DFT results

Q: What does PBE give for orthorhombic Ba$_{2}$Hf$_{3}$O$_{9}$Sr in Cmmm?
A: The electron effective mass m* is 0.48 m_e.

When RuSi (Pm-3m) is measured, a = 2.909 Å (CsCl type) and the density is 8.5 g/cm³ (β, B2).
Q: What does PBEsol give for CsCl-type RuSi?
A: The unit cell dimension a is 2.910 Å, the density ρ is 8.701 g cm⁻³ and the mean nearest-neighbour distance is 2.520 Å.

Q: What does PBEsol give for manganite (HMnO$_{2}$) (shear strain of +2.25% between the [100] and [010] directions)?
A: The electron effective mass m* is 1.51 m_e.

Q: What does vdW-DF-cx give for elpasolite F$_{6}$NaRb$_{2}$Y in Fm-3m?
A: The bulk modulus B$_{0}$ is 36 GPa.

Task: estimate the PBEsol result for orthorhombic CNNbV in Pmm2.
Answer: D(E) averaged from about 0.2 eV below to about 0.2 eV above E$_{F}$ 0.512 states/eV per atom

Task: estimate the PET-OMAD-S+D3(BJ) (machine-learned potential) result for trigonal CdMgSe$_{3}$Zn in P3m1.
Answer: lowest zone-center optical phonon frequency (negative if imaginary) 19.68 cm-1

Q: What does MACE-MPA-0 (machine-learned potential) give for CuBi2TiO6 in P4mm (remark: doubtful: it includes the strain energy of another functional's geometry)?
A: The heat of formation is -1.7 eV/atom.

Task: estimate the MACE-MPA-0 (machine-learned potential) result for RuPtNi6Si8 in Pm.
Answer: average volume per atom 13 Å^3/atom

Q: What does LDA give for monoclinic GaInSSe in Cm (remark: doubtful: it includes the strain energy of another functional's geometry)?
A: The heat of formation is -0.5 eV/atom.

Q: What does PBEsol give for tetragonal AgCl$_{6}$Cs$_{2}$Sc in P4/mmm?
A: The unit cell dimension a is 5.102 Å, the unit-cell edge length c is 10.90 Å, the density ρ is 3.694 g cm⁻³, the mean nearest-neighbour distance is 2.688 Å, the minimum distance from Sc to its nearest neighbors is 2.405 Å and the longest Sc bond length in the first coordination shell is 2.551 Å.

Task: estimate the PBE+D3 result for Li2CuTeS3I in Cm (+2% biaxial strain in the (010) plane).
Answer: electron effective mass m* 0.41 m_e

Q: What does PBE give for cubic Br$_{6}$Cs$_{2}$LaLi in Fm-3m (keeping the Cs$_{2}$LiLaI$_{6}$ lattice)?
A: The mean nearest-neighbour distance is 3.288 Å and the average distance from the Br site to its 2 nearest neighbors is 3.081 Å.

Q: What does HSE06@PBE give for SnSi2O6 in C222 (+3% uniaxial strain along [010], other dimensions held)?
A: The calculated VBM–CBM gap is 5.0 eV.

Q: What does r²SCAN+rVV10 give for AsPTe3 in C2/m?
A: The average volume per atom is 28 Å^3/atom.

Q: What does PBE+D3(BJ) give for trigonal NbS$_{2}$Se$_{2}$W in P3m1 ((0001) plane strained biaxially by +1.5%)?
A: The unit cell dimension a is 3.336 Å, the unit-cell edge length c is 12.29 Å, the density ρ is 6.995 g cm⁻³, the mean nearest-neighbour distance is 2.488 Å, the minimum distance from S to its nearest neighbors is 2.437 Å and the longest S bond length in the first coordination shell is 2.454 Å.

Q: What does LDA (VWN) give for cubic NbTi$_{7}$ in Im-3m?
A: The D(E) averaged from about 0.2 eV below to about 0.2 eV above E$_{F}$ is 2.157 states/eV per atom.

When CNiO3 (R-3c) is measured, the ordered moment is 1.9 μB (for Ni, at 4.5 K, by neutron diffraction, on a powder).
Task: estimate the WC result for rhombohedral CNiO$_{3}$ in R-3c ((0001) plane strained biaxially by +1%).
Answer: highest spin magnetic moment among all atomic sites 1.550 Bohr magnetons

Q: What does vdW-DF-C09 give for trigonal SSe$_{2}$TeW$_{2}$ in P3m1?
A: The heat of formation is -0.5 eV/atom.

Task: estimate the PBE result for a sheet of Sb2TaNbS8 (+1% biaxial strain in its plane).
Answer: mean nearest-neighbour distance 2.506 Å, thickness t measured between outermost atomic centres 2.865 Å, minimum distance from Ta to its nearest neighbors 2.449 Å and longest Ta bond length in the first coordination shell 2.508 Å

Q: What does PBE give for orthorhombic AlAs$_{6}$In$_{4}$Sb in C222?
A: The calculated VBM–CBM gap is 0.0 eV.

Q: What does MACE-MPA-0 (machine-learned potential) give for monoclinic CsH$_{2}$O$_{4}$Sb in P2$_{1}$ ((001) plane strained biaxially by -2.25%)?
A: The average volume per atom is 18 Å^3/atom.

Q: What does PBEsol give for tetragonal AgInNb$_{2}$O$_{7}$ in I-4m2 (P = 2.5 GPa)?
A: The calculated VBM–CBM gap is 0.0 eV.

Q: What does PBEsol give for tetragonal N$_{5}$Sc$_{4}$Y in I4/mmm (uniaxial [001] strain of +0.5%)?
A: The ⟨ε$_{⊥}$⟩ is -0.098 %.

Q: What does PBE give for rhombohedral H$_{2}$NbSe$_{6}$Ta in R3 (remark: doubtful: it includes the strain energy of another functional's geometry)?
A: The heat of formation is -0.3 eV/atom.